First-principles data

Formula  Symmetry  Case  Method  Remark  Result  experiment
HfSiC2  P63mc, hexagonal  -  GGA-PBE  -  ΔHf -0.1 eV/atom  -
Ga7AlP3As5  Cm, monoclinic  -3% uniaxial strain along [001]  GGA-PBE  -  strain energy Es 7.534 meV/atom; longitudinal stress in uniaxial tension (+) or compression (−) -3.452 GPa  -
IrOTe  P3m1  -  PBE+rVV10L  -  DOS within ~0.2 eV of EF 1.068 states/eV per atom; mean Fermi velocity ⟨vF⟩ 2.331 10⁵ m/s  -
niobium carbide (NbC)  P63/mmc, hexagonal  -  GGA-PBE  without LO-TO splitting  ω_max(Γ) 591 1/cm  -
NaZnHCl2  Pmmm  at 5 GPa  GGA-PBE  -  cell volume per atom 16 Å^3/atom  -
Pt2Mo-type VNi2  Immm  -1.5% biaxial strain in the (100) plane  r²SCAN  -  cell volume per atom 11 Å^3/atom  unstrained VNi2 (Immm): volume 11.57 Å³/atom (diffraction)
Al2AsSb  P3m1, trigonal  +2% uniaxial strain along [1-100]  PBE+D3  -  cell volume per atom 27 Å^3/atom  -
Ta-Nb-Ru-Ir compound TaNbRu5Ir  Pmm2, orthorhombic  -  GGA-PBE  -  ΔHf -0.3 eV/atom  -
Ni7Ru  Fm-3m  -  r²SCAN  doubtful  VRH Poisson's ratio 0.300; polycrystalline longitudinal sound velocity 6.093 km s⁻¹; polycrystalline transverse sound velocity 3.256 km s⁻¹; Debye characteristic temperature from elastic data 485.4 K  -
bismuth selenide (Bi2Se3)  Pnma, orthorhombic  at 6 GPa  r2SCAN+rVV10  -  hole effective mass mh* harmonically averaged over directions 0.489 m0  Bi2Se3 (R-3m) at ambient pressure: hole mass 0.125 m_e
V2AlC MAX phase  -  -  WC  -  DOS within ~0.2 eV of EF 0.564 states/eV per atom  -
sodium copper titanium nitride (NaCuTiN2)  P-4m2, tetragonal  -  GGA-PBEsol  -  hole effective mass mh* harmonically averaged over directions 1.457 m0  -
CsCl-type MgY  -  -  r²SCAN  -  DOS within ~0.2 eV of EF 1.136 states/eV per atom; mean Fermi velocity ⟨vF⟩ 3.446 10⁵ m/s  -
Cd4SSeTe2  P2/m  -  PET-MAD-S 1.6 (machine-learned potential)  -  cell volume per atom 25 Å^3/atom  -
barium lead molybdenum oxide (Ba2PbMoO6)  P4/mmm, tetragonal  -  r²SCAN  -  net spin moment 0.1 μ_B/atom  -
cobalt zinc tungsten oxide (CoZn2WO6)  R3, rhombohedral  -  PBE+U  -  lattice parameter along the a axis 5.261 Å; cell parameter along the c axis 13.99 Å  -